Computed values

Crystal & Symmetry & System & Theory & Remark & Result & measured \\
\hline
Mg4Te3S & Cm & - & evGW0@r2SCAN & - & computed band gap 3.4 eV & - \\
BiInO3 & Pna21 & +2.4% biaxial strain in the (001) plane & r2SCAN & - & lowest optical phonon at the zone centre (negative if imaginary) 49.71 cm⁻¹; mean electronic relative permittivity 5.523; long-wavelength refractive index (mean over directions) 2.350 & - \\
MgSc2SnN4 & I-42m & - & HSE06 & without LO-TO splitting & highest zone-center phonon frequency 657 cm⁻¹ & - \\
Mg3BN3 & P63/mmc & -2% biaxial strain in the (0001) plane & PET-OMat-S (machine-learned potential) & - & volume 12 Å³ per atom & unstrained Mg3BN3 (P63/mmc): volume 12.46 Å³/atom (diffraction) \\